Simulation summary

With DFT-HSE06, we obtain for a two-dimensional structure of ordered HfS₁.₅Se₀.₅ in Cm, no. 8 (number of layers: 1) a theoretical smallest direct gap of 1.665 eV.
Calculations on ordered KTa₀.₅Nb₀.₅O₃ in P4mm, no. 99 with HSE06@PBE yield a theoretical band gap of 3.66 eV. As measured, KTa0.5Nb0.5O3 (alloy) has a band gap of 3.6 eV.
With SevenNet-l3i5 (machine-learned potential), we obtain for BaCu₂Ga in R3̄m, no. 166 a volume of 23.1 Å³ per atom.
Calculations on wurtzite zinc oxide with rigid-ion Morse (force field) yield a volume of 11.6 Å³ per atom. In experiments on it, the volume is 11.80 Å³/atom (diffraction).